DFT results

MgPt (P4/mmm) by PBEsol → cell volume per atom 15.3 Å^3/atom
Pb$_5$SnS$_6$ (P-3m1) by r2SCAN → cell volume per atom 26.3 Å^3/atom
Sn$_2$Ge$_2$SSe$_3$ (Pm) by rev-vdW-DF2 → cell volume per atom 25.9 Å^3/atom
Al2SiSe (I-42d) by PET-OMAD-S (machine-learned potential) → cell volume per atom 23.3 Å^3/atom
Cd2HgZnSe4 (Cm) by SOGGA11 → cell volume per atom 30.0 Å^3/atom
KBrCl$_2$ (R-3m) by vdW-DF2 (remark: doubtful: it relaxed to a cell whose proportions differ from the given one's by over 8%) → cell volume per atom 40.0 Å^3/atom
LiNiBr$_4$ (I-4) by r2SCAN → cell volume per atom 30.4 Å^3/atom
AlGa3P3As (R3m) by r2SCAN → cell volume per atom 20.9 Å^3/atom
AgAsS (Pnma) by PBEsol → cell volume per atom 22.7 Å^3/atom
VRu$_3$ (Pm-3m) by r2SCAN → cell volume per atom 13.4 Å^3/atom
SrZrO$_3$ (R-3) by PET-OMat-S (machine-learned potential) → cell volume per atom 15.3 Å^3/atom [observed: SrZrO3 (Pnma): volume 13.79 Å³/atom (diffraction)]
MoRuNi$_2$ (I4/mmm) by HSE06 → cell volume per atom 12.3 Å^3/atom
Au$_2$GaAlSe$_4$ (I-42m) by r²SCAN+D4+SOC → cell volume per atom 24.0 Å^3/atom
LaYPtPd (Amm2) by PBEsol → cell volume per atom 22.9 Å^3/atom
Bi2Ge2O7 (C2/m) by r2SCAN → cell volume per atom 14.7 Å^3/atom
CaPtGe (Imm2), at 4.5 GPa by PBEsol → cell volume per atom 18.5 Å^3/atom [observed: CaPtGe (Pnma) at ambient pressure: volume 19.59 Å³/atom (diffraction)]
AgHg$_2$BSe$_4$ (I-4) by r2SCAN → cell volume per atom 24.1 Å^3/atom
Zr$_3$S$_2$Se$_4$ (P-3m1), +2% biaxial strain in the (0001) plane by LDA → cell volume per atom 23.6 Å^3/atom
CoIn (Pm-3m) by optPBE-vdW → cell volume per atom 15.4 Å^3/atom
Cd$_2$HgZnTe$_4$ (P3m1) by PBEsol → cell volume per atom 32.6 Å^3/atom
Pb$_2$SnSTe$_2$ (P3m1), -1.6% biaxial strain in the (0001) plane by LDA → cell volume per atom 28.7 Å^3/atom
MgO (P42/mnm), -1% uniaxial strain along [110] by SCAN+rVV10 → cell volume per atom 12.1 Å^3/atom [observed: unstrained MgO (Fm-3m): volume 9.34 Å³/atom (diffraction)]
NiSn (P6$_3$/mmc) by PET-OMat-S (machine-learned potential) → cell volume per atom 17.4 Å^3/atom [observed: volume 18.18 Å³/atom (diffraction)]
TiRuAl$_2$ (F-43m), at 4 GPa by HSE06 → cell volume per atom 13.8 Å^3/atom
4H-SiC (P6$_3$mc), +3% biaxial strain in the (10-10) plane by EDIP (force field) → cell volume per atom 10.8 Å^3/atom [observed: unstrained SiC (24-layer polytype, R3m): volume 10.37 Å³/atom (diffraction)]
PtCu$_2$Al$_4$ (Cmmm) by r2SCAN → cell volume per atom 14.5 Å^3/atom
Mo$_2$RuAg (P4mm) by PBEsol → cell volume per atom 15.3 Å^3/atom
Hf$_2$PdSb$_3$ (P-4m2) by PBEsol → cell volume per atom 21.5 Å^3/atom
MnGe$_4$ (Im-3m) by PBEsol → cell volume per atom 17.8 Å^3/atom
HfW$_3$B$_4$ (Pmm2) by PBEsol → cell volume per atom 10.7 Å^3/atom
CdZn$_6$Te$_7$ (R3m) by Stillinger-Weber (force field) → cell volume per atom 29.1 Å^3/atom
N$_2$H$_8$AtCl (F-43m) by BEEF-vdW → cell volume per atom 13.1 Å^3/atom